Within r²SCAN, wurtzite InSb in P63mc is found to have a lattice parameter a of 4.624 Å, a lattice parameter c of 7.610 Å, a calculated density of 5.574 g/cm^3, an average nearest-neighbor distance ⟨dNN⟩ of 2.837 Å, a shortest In–neighbor distance in the first coordination shell of 2.837 Å and a distance from indium to the furthest atom in its first coordination sphere of 2.847 Å. Measurements on InSb (P63mc) find a = 4.571, c = 7.522 Å (nanostructure, X-ray diffraction). Measurements on InSb (cubic, F-43m) find a density of 5.789 g/cm³ (single crystal, 298 K).
Within PBEsol, CaTi2O4 in Cmcm (-0.5% biaxial strain in the (001) plane) is found to have an atomic volume of 10.5 Å³/atom. In the lab, unstrained CaTi2O4 (Cmcm) shows a volume of 10.87 Å³/atom (diffraction).
LuNiC2 (lutetium nickel carbide) in P4/nmm was studied in PET-OMat-S (machine-learned potential), where its modulus of rigidity (Hill average) equals 83.72 GPa, its VRH-averaged elastic modulus E equals 216.5 GPa, its second-order elastic constant C11 equals 259.2 GPa, its second-order elastic constant C12 equals 120.1 GPa, its second-order elastic constant C13 equals 115.5 GPa and its second-order elastic constant C33 equals 362.4 GPa.
Within MACE-MPA-0 (machine-learned potential), PdRu7Ge4 (palladium ruthenium germanide) in P-3m1 is found to have a second-order elastic constant C11 of 333.5 GPa, a second-order elastic constant C12 of 277.5 GPa, a second-order elastic constant C13 of 173.5 GPa, a second-order elastic constant C33 of 327.1 GPa and a second-order elastic constant C44 of 50.87 GPa.
the Mg-Zr-Ni-Pd compound Mg4Zr4NiPd7 in Cm was studied in r²SCAN, where its formation energy equals -0.61 eV/atom.
Within PET-OMat-S (machine-learned potential), HfZrTi2O8 (hafnium zirconium titanium oxide) in P422 is found to have an atomic volume of 10.7 Å³/atom.
Within PET-OMat-S (machine-learned potential), the Ru-Co-Ni compound Ru2Co5Ni in I4/mmm is found to have a second-order elastic constant C44 of 151.8 GPa, a Poisson's ratio (Hill) of 0.212, a polycrystalline longitudinal sound velocity of 5.372 km/s, a speed of sound (shear waves, polycrystal) of 3.246 km/s and a θD^el of 471.4 K.
Within PBEsol, CdLa2MnO6 in R-3 is found to have a theoretical Eg of 1.85 eV.
Ti2TaV3C4 (titanium tantalum vanadium carbide) in P-3m1 (pressure: 12 GPa) was studied in HISS (remark: doubtful: the cell isn't fully relaxed), where its density of states N(E) averaged over approximately EF ± 0.2 eV equals 0.295 states/eV per atom, its spin polarisation of the electronic states near the Fermi level equals 18.98 % and its largest single-site spin moment (m_max) equals 1.200 μB.
Within HSE06, the Ca-Pt-Cu-Al compound Ca2PtCuAl4 in Amm2 is found to have a formation energy of -0.63 eV/atom.
Within HSE06+D3(BJ), C4H12CuN2O6 in C2/c is found to have a formation energy of -0.68 eV/atom.
W5MoN6 (tungsten molybdenum nitride) in P3m1 ((0001) biaxial strain, ε = +2%) was studied in MACE-MPA-0 (machine-learned potential), where its strain energy equals 9.406 meV/atom and its mean in-plane stress σ∥ (positive = tensile) equals 5.968 GPa.
C4H4N6S2 in C2/c was studied in HSE06+D3(BJ) (remark: doubtful), where its orientationally averaged effective hole mass (harmonic average) equals 7.721 m0.
Within r2SCAN+SOC, the Zr-Ti-V-Bi compound Zr4Ti2VBi in Amm2 is found to have a density of states N(E) averaged over approximately EF ± 0.2 eV of 1.133 states/eV per atom.
the La-Zn-Pb compound La5ZnPb3 in P63/mcm ((0001) biaxial strain, ε = +0.8%) was studied in HSE06, where its density of states N(E) averaged over approximately EF ± 0.4 eV equals 0.836 states/eV per atom.
Within PBEsol, Co4NiVS8 in R3m (+2% biaxial strain in the (0001) plane) is found to have a total magnetic moment per atom of 0.07 μB per atom.